HfTaN₂ (P3̄m1); GGA-PBEsol; calculated band gap Eg 0.00 eV
Pd₂B (Pnnm), (010) surface, 10.2 Å thick film; SG4 (remark: doubtful: it includes the strain energy of another functional's geometry); surface formation energy 1.91 J m-2
LaPt (Fm3̄m), (110) surface, 12.6 Å thick film; r²SCAN; electron work function 3.12 eV
CaMg₅AlIn (C2/c); GGA-PBEsol; calculated band gap Eg 0.00 eV
Pb3SnO6 (R-3), (11-20) surface, 8.9 Å film; HSE (remark: doubtful: the cells may differ in a second way, such as a distortion that only some of them made, so their differences needn't come from the stated change); calculated Eg (direct) 2.264 eV
MgSc2MnO6 (R-3); r²SCAN; a-axis length 5.268 Å; c lattice constant 13.14 Å
BaRuP (P4/nmm), (100) surface, 6.0 Å thick film; HSEsol+SOC (remark: doubtful: it includes the strain energy of another functional's geometry); surface formation energy 1.11 J m-2
Ni₂B (dinickel boride) (I4/mcm), Sb(Ni) defect, site fraction 1/16; DFT-LDA (remark: doubtful: it includes the strain energy of another functional's geometry); substitutional energy 3.08 eV
Zr₂N₂Se (P6₃/mmc), (101̄1) surface, 12.2 Å thick film; r2SCAN+rVV10; surface formation energy 2.00 J m-2
WN₂ (tungsten dinitride) (Fd3̄m), substitutional vanadium on the W site, x_V = 12.5%; r2SCAN+D3(BJ)-ATM (remark: doubtful); total spin moment ms of the cell 0.001 Bohr magnetons; maximum local spin moment 0.000 Bohr magnetons
Ti₂Cr₂C₃ (C2/m), (001) surface, 14.4 Å thick film; SevenNet-0 (machine-learned potential); surface formation energy 1.72 J m-2
NaLiMnS₂ (P1), neutral Li(Na) defect, 30-atom supercell, elemental reference states; WC (remark: doubtful: it includes the strain energy of another functional's geometry); defect formation enthalpy ΔHf 0.07 eV
Cd₄AsSe₂I (I4̄); r²SCAN; CBM effective mass 0.09 m₀
Cd₅ZnTe₆ (P31m), (101̄0) surface, 20.4 Å thick film; HSEsol; VBM depth below vacuum 5.73 eV
L12 TaRh₃, Mn(Rh) defect, site fraction 1/24; PET-OMat-S (machine-learned potential); substitutional energy 0.72 eV
ordered AlP₀.₅As₀.₅ (P1), neutral V(P) defect (site 3 of 4), supercell of 32 atoms; r²SCAN; mean outward displacement of first-shell atoms from the defect site -0.141 Å; maximum change in position of a host atom 0.443 Å
Mo₂SSeTe₂, Bi(Se) defect in a sheet, site fraction 1/6; MACE-MPA-0 (machine-learned potential); substitutional energy 1.72 eV
Zr₂CoGa (P2₁/m), (010) surface, 5.6 Å thick film; HSE (remark: doubtful: it includes the strain energy of another functional's geometry); surface formation energy 1.93 J m-2
Pt₂NiAgCu₈ (P2/m), neutral Cu(Pt) defect, 24-atom supercell, elemental reference states; PET-OMat-S (machine-learned potential); defect formation enthalpy ΔHf 0.43 eV
EuI₂ (europium(II) iodide) (Pbca), (001) surface, 8.1 Å thick film; GGA-PBEsol; maximum local spin moment 6.939 Bohr magnetons
2H-copper aluminum oxide, Rh(Cu) defect, x_Rh = 12.5%; PBEsol+DMFT; maximum dynamically screened moment of a d shell in the paramagnetic state 1.086 Bohr magnetons; max. instantaneous d moment 1.455 Bohr magnetons
HfTi₂AlN (Cmcm); GGA-PBEsol; Debye temperature ΘD from the average sound velocity 528.7 K
GaAl₂N₃ (P31m), P(N) defect (next to 2 Al and 2 Ga), site fraction 1/18; r²SCAN; a-axis length 5.486 Å; c lattice constant 5.134 Å; mean dopant–neighbour distance over the 4 closest atoms 2.194 Å; relative change in mean atomic volume 3.982 %
MoCo₃Si₅ (I4̄m2), Ir(Co) defect (next to 8 Si), site fraction 1/12; HSE; substitutional energy -0.90 eV
Sc₄ZrCu (P4/mmm), neutral Oᵢ defect, 24-atom supercell, elemental reference states; DFT-LDA (remark: doubtful: it includes the strain energy of another functional's geometry); defect formation enthalpy ΔHf -6.72 eV
Zr₂N₂O (I4/mmm), neutral Zrᵢ defect, 25-atom supercell, elemental reference states; DFT-LDA (remark: doubtful: it includes the strain energy of another functional's geometry); defect formation enthalpy ΔHf 1.26 eV
In₃Al₂GaAs₃Sb₃ (P31m); GGA-PBEsol; Hill shear modulus 26.42 GPa; Hill Young's modulus EH 68.11 GPa; highest Γ-point phonon frequency of the simulation cell 336.1 cm^-1; E_mix (ref. InGaAsSb and InAlAsSb, both P3m1) 0.766 meV per atom; Poisson's ratio νH in the Hill approximation 0.289; estimated Vickers hardness (empirical correlation) 3.989 GPa
HfTiSi (Pnma), neutral Si vacancy, 24-atom cell; r²SCAN; mean outward displacement of first-shell atoms from the defect site -0.015 Å; maximum change in position of a host atom 0.278 Å
NbRh (P4/mmm), Re substituting for Nb, 1 in 16; r²SCAN; a-axis length 2.846 Å; c lattice constant 3.843 Å; mean dopant–neighbour distance over the 12 closest atoms 2.735 Å; relative change in mean atomic volume -0.417 %
Mg₂CdZn₂S₅ (I4̄m2), (100) surface, 3.9 Å thick film; AM05; VBM depth below vacuum 5.88 eV
CaNi₄AsP₂ (P4/mmm), neutral As(P) defect, 32-atom supercell, elemental reference states; HSE (remark: doubtful: it includes the strain energy of another functional's geometry); defect formation enthalpy ΔHf 0.40 eV
hcp gold; PET-MAD-S 1.6 (machine-learned potential); V/N 17.9 A^3/atom [experiment: volume = 17.77 Å³/atom (diffraction)]